Calculated properties

When MnFeGaSe₄ (space group I-4) is calculated with DFT-r2SCAN, the V/N is 25 A^3/atom.

We ran DFT-r2SCAN on Li₂LuScO₄ (space group P2/c) and found that its V/N is 11 A^3/atom.

When antimony selenoiodide (SbSeI) (space group Pnma) is calculated with optB86b-vdW, the V/N is 34 A^3/atom. Measurements on it find a volume of 31.15 Å³/atom (diffraction).

We ran DFT-r2SCAN on Ir₂CuBe₃ (space group P-3m1) (ISPIN = 1) and found that its V/N is 10 A^3/atom.